compound & space group & system & experiment & functional & remark & result \\
\hline
Ba3HfTi2O9 & Pmm2 & +1.6% uniaxial strain along [010] & - & DFT (PBE) & - & theoretical bandgap energy 2.12 eV \\
rhombohedral NiFe & R$\bar{3}$m & - & Fe0.5Ni0.5 (alloy, Fm-3m): saturation moment per atom 1.56 μB (single crystal, 300 K, disordered, volume magnetization) & optB88-vdW & - & magnetization M 1.56 Bohr magnetons per atom \\
Sc3In2Al3N8 & C2/m & +3.38% shear strain between [100] and [010] & - & DFT (PBEsol) & doubtful: the differences between the cells may be largely numerical noise or rounding & electron band mass 0.54 m_e \\
cubic cesium hexafluorosilicate & Fm$\bar{3}$m & - & formation enthalpy -3.226 eV/atom (298 K) & SevenNet-0 (machine-learned potential) & - & formation enthalpy -3.14 eV per atom \\
cubic PbTiO3 & Pm-3m & started as Pmmm & PbTiO3 (P4mm): volume 12.62 Å³/atom (298 K, diffraction) & r2SCAN meta-GGA & - & volume per atom 12.2 Å³ per atom \\
LiC & Immm & +2% biaxial strain in the (001) plane & unstrained LiC (Immm): volume 11.99 Å³/atom (diffraction) & MACE-MPA-0 (machine-learned potential) & - & volume per atom 12.0 Å³ per atom \\
ordered PbS$_{0.5}$Se$_{0.5}$ & - & nanosheet & - & HSE06@PBE & - & theoretical bandgap energy 1.86 eV \\
TiNbO4 & I-4m2 & -1.2% biaxial strain in the (001) plane & - & MACE-MPA-0 (machine-learned potential) & - & energy relative to the unstrained structure 3.305 meV atom⁻¹; average in-plane stress (σ$_{xx}$ + σ$_{yy}$)/2 (tensile > 0) -3.569 GPa \\
Ti2AlCu & P4mm & - & - & PET-OMat-S (machine-learned potential) & - & elastic tensor component C$_{44}$ 93.51 GPa; ν$_H$ 0.294; polycrystalline longitudinal sound velocity 6.117 km s⁻¹; shear sound speed (polycrystalline) 3.304 km s⁻¹; elastic-constant Debye temperature T$_D$ 441.8 K \\
Cu2InAlO4 & P-3m1 & +1.2% uniaxial strain along [1-100] & - & DFT (PBE) & - & cell length a 3.135 Å; unit cell dimension c 11.62 Å; density 5.635 g/cm^3; average nearest-neighbour interatomic distance 1.915 Å; distance from oxygen to the closest atom in its first coordination shell 1.858 Å; distance from O to its farthest first-shell neighbor 2.038 Å \\
GeBiSbS$_4$ & - & nanosheet & - & rev-vdW-DF2 & doubtful: the gap is so narrow that the bands may be crossed or inverted & theoretical minimum direct band gap 0.419 eV \\
trigonal Ba$_2$SbNbTe$_6$ & P$\bar{3}$m1 & pressurized to 2 GPa & - & HSE06 hybrid DFT & - & theoretical bandgap energy 0.00 eV \\
monoclinic Sn$_4$Ge$_3$Si$_5$ & Cm & (100) biaxial strain, ε = +3% & - & GFN1-xTB (tight binding) & - & volume per atom 27.3 Å³ per atom \\
BiNaK$_2$F$_6$ & P4/mmm & - & - & AM05 & - & theoretical minimum direct band gap 3.351 eV \\
ordered In$_{0.5}$Ga$_{0.5}$S$_{0.5}$Se$_{0.5}$ & - & nanosheet, in-plane strain: -0.75%, biaxial & - & DFT (PBEsol) & - & theoretical bandgap energy 1.30 eV \\
AuCu3-type ThSn$_3$ & Pm$\bar{3}$m & - & - & r2SCAN meta-GGA & - & bulk modulus B$_0$ 74 GPa \\
tetragonal TaSi$_2$C$_3$ & I$\bar{4}$m2 & - & - & PET-OMat-S (machine-learned potential) & - & formation enthalpy 0.03 eV per atom \\
hexagonal molybdenum mononitride & P6$_3$/mmc & - & - & r2SCAN meta-GGA & - & electronic DOS in a window of about ±0.2 eV centered on the Fermi energy 0.362 states/eV per atom \\
monoclinic lithium tellurite & Cc & (100) biaxial strain, ε = +1% & - & DFT-LDA & - & distance from O to its farthest first-shell neighbor 2.252 Å; perpendicular strain ε$_⊥$ along the (100) normal -0.749 % \\
tetragonal Cs$_2$AuBiBr$_6$ & P4/mmm & pressurized to 2 GPa & - & DFT (PBEsol) & doubtful & electronic DOS in a window of about ±0.2 eV centered on the Fermi energy 0.150 states/eV per atom \\
hexagonal ordered Ta$_{0.5}$Nb$_{0.5}$N & P$\bar{6}$m2 & - & - & WC & - & electronic DOS in a window of about ±0.2 eV centered on the Fermi energy 0.188 states/eV per atom; ⟨v$_F$⟩ 4.595 10⁵ m/s \\
trigonal Zr$_3$CN$_2$ & P$\bar{3}$m1 & (11$\bar{2}$0) biaxial strain, ε = +1.5% & - & PET-OMat-S (machine-learned potential) & - & volume per atom 12.7 Å³ per atom \\
monoclinic TaVO$_5$ & P2$_1$/m & pressurized to 1.5 GPa & TaVO5 (Pnma) at ambient pressure: volume 16.19 Å³/atom (diffraction) & PET-OMat-S (machine-learned potential) & - & volume per atom 13.2 Å³ per atom \\
hexagonal Ir$_3$Ni$_3$GeSi$_2$ & P$\bar{6}$ & (0001) plane strained biaxially by -2.25%, remaining dimensions unchanged & - & PET-OMat-S (machine-learned potential) & - & energy relative to the unstrained structure 19.98 meV atom⁻¹; average in-plane stress (σ$_{xx}$ + σ$_{yy}$)/2 (tensile > 0) -11.89 GPa \\